Computed values

orthorhombic HfIrCu (Cmcm, orthorhombic) was studied in HISS, where its N(E) within ~0.2 eV of EF equals 0.452 states/eV per atom.

Within r2SCAN, rhombohedral Ta3Nb4Co6 (R-3m, rhombohedral) is found to have a volume per atom of 14 Å^3/atom.

tetragonal CuO2 (I41/amd, tetragonal) was studied in SevenNet-0 (machine-learned potential) (remark: doubtful: it includes the strain energy of another functional's geometry), where its energy per atom referenced to the Cmcm structure equals 2.14 meV/atom.

Within PBEsol, tetragonal NbPt2Al3 (P4/mmm, tetragonal) is found to have an elastic stiffness coefficient c33 of 234.2 GPa, an elastic stiffness coefficient c44 of 93.24 GPa, an isotropic Poisson ratio (VRH) of 0.359, an aggregate compressional wave velocity VP of 4.986 km/s, an aggregate shear-wave velocity VS of 2.340 km/s and an elastic-constant Debye temperature TD of 318.1 K.

orthorhombic Pb2ZrSnO6 (Pmm2, orthorhombic) (-1% (001) biaxial strain) was studied in r2SCAN, where its directional harmonic mean hole mass ⟨1/mh*⟩⁻¹ equals 0.956 m_e, its strain-induced change in total energy equals 2.579 meV/atom and its avg. in-plane stress (+ = tension) equals -2.946 GPa.

monoclinic Sc4BiSe3 (P2/c, monoclinic) was studied in HSEsol, where its calculated energy band gap equals 0.0 eV.

Within MACE-MPA-0 (machine-learned potential), monoclinic Cd5MgS3Te3 (Cm, monoclinic) is found to have a volume per atom of 31 Å^3/atom.

tetragonal BaLaTi2N5 (P4/mmm, tetragonal) (+0.5% uniaxial strain parallel to [001]) was studied in r2SCAN, where its R(589 nm) equals 21.40 %, its real part of the complex refractive index at 589 nm equals 2.550, its absorption index k at 589 nm equals 0.612, its real part of the complex refractive index at 193 nm equals 1.969 and its absorption index k at 193 nm equals 1.271.

Within r2SCAN, Pb3Zn2Te5 (R-3m) (on the lattice of Pb3Cd2Te5) is found to have an average distance from each atom to its closest neighbor of 3.122 Å and an avg. NN distance at the Zn site (6 neighbors) of 3.016 Å.

Within PBEsol, triclinic ordered Li2ScAlSe1.5S2.5 (P1, triclinic) is found to have an enthalpy of formation of -1.3 eV atom⁻¹.

Within rMGGAC, triclinic C6H12N2S4 (P-1, triclinic) is found to have a calculated energy band gap of 0.8 eV.

cubic NaBa2O6Br (Fm-3m, cubic) was studied in MACE-MPA-0 (machine-learned potential), where its volume per atom equals 14 Å^3/atom.

Nb3Ru (Cmcm) was studied in r2SCAN, where its N(E) within ~0.2 eV of EF equals 0.577 states/eV per atom.

rhombohedral Fe3Ge2 (R-3m, rhombohedral) (120° spin structure) was studied in PBEsol, where its average distance from each atom to its closest neighbor equals 2.436 Å.

Within PBEsol, monoclinic KHf2PbS6 (C2/c, monoclinic) is found to have a volume per atom of 25 Å^3/atom.

Within r2SCAN, Y5BSe4 (I4/m) is found to have a N(E) within ~0.2 eV of EF of 0.322 states/eV per atom.

Within r2SCAN, cubic NbPt3 (Pm-3m, cubic) (same cell size and shape as NbIr3) is found to have an elastic stiffness coefficient c44 of 116.8 GPa, an isotropic Poisson ratio (VRH) of 0.367, an aggregate compressional wave velocity VP of 5.079 km/s, an aggregate shear-wave velocity VS of 2.326 km/s and an elastic-constant Debye temperature TD of 317.7 K.

rhombohedral BaBi2Sc2Se7 (R32, rhombohedral) was studied in HSE06, where its calculated energy band gap equals 2.9 eV.

trigonal ordered Rb0.5Na2.5As (P3m1, trigonal) was studied in r2SCAN (remark: doubtful: the gap is so narrow that the bands may be inverted), where its CBM effective mass equals 0.09 m_e.

tetragonal RbBe4As3 (P4/mmm, tetragonal) (same cell size and shape as CsBe4As3) was studied in PBE0-1/3, where its calculated energy band gap equals 2.1 eV.

Within PET-OMat-S (machine-learned potential), In5N3As2 (R3m) (remark: without LO-TO splitting) is found to have a highest Γ-point phonon frequency of 509 cm⁻¹.

Within SCAN, cubic Cu2CoSn (F-43m, cubic) (remark: doubtful: it includes the strain energy of another functional's geometry) is found to have an enthalpy of formation of 0.2 eV atom⁻¹.

tetragonal TaRh3 (I4/mmm, tetragonal) was studied in PBEsol, where its volume per atom equals 14 Å^3/atom. Measurements on TaRh3 (Pm-3m) find a volume of 14.38 Å³/atom (diffraction).

Within GLLB-SC, triclinic C8H12N4 (P-1, triclinic) (+2.4% uniaxial strain parallel to [001]) is found to have a calculated direct band gap of 5.144 eV.